Computed values

cubic magnesium telluride (MgTe) (F-43m, #216) by r²SCAN → lattice parameter a 6.461 Å, ρ 3.742 g/cc, ⟨dNN⟩ 2.798 Å, shortest center-to-vertex distance in the Te coordination polyhedron 2.798 Å, longest Te bond length in the first coordination shell 2.798 Å [lab value: a = 6.42 Å (zincblende); MgTe (wurtzite, P63mc): density 3.85 g/cm³]
CrB-type CaSi (Cmcm, #63) by r²SCAN → lattice parameter a 4.545 Å, lattice constant b 10.69 Å, unit cell dimension c 3.903 Å, ρ 2.387 g/cc, ⟨dNN⟩ 2.764 Å, shortest center-to-vertex distance in the Si coordination polyhedron 2.442 Å [lab value: a = 4.59, b = 10.795, c = 3.91 Å (diffraction, on the paper's own axes), density 2.39 g/cm³]